crystal	space group	case	lab value	theory	average volume per atom [Å³/atom]
trigonal K3ClBr2	P3m1	P3m1-type order, 31% pairs of dissimilar atoms	-	PBEsol	33.7
ScCu3Se3	R-3	-	-	r2SCAN	18.5
orthorhombic ScAlO3	Imma	-	ScAlO3 (Pnma): volume = 9.30 Å³/atom (293 K, diffraction)	r2SCAN	9.5
CuAu-ordered Ga2PAs	-	(001) biaxial strain, ε = -0.8%	-	PBE+D3	21.8
cubic CdZnSc4O8	F-43m	-	-	PBEsol	12.4
monoclinic Er3Cr3Ge2As	P21/m	-	-	PBE	19.2
Na2Te	P63/mmc	-	Na2Te (Fm-3m): volume = 32.60 Å³/atom (diffraction)	PBE+D4	27.3
cubic In2PAs	F-43m	(001) biaxial strain, ε = -0.8%	-	GFN1-xTB (tight binding)	27.1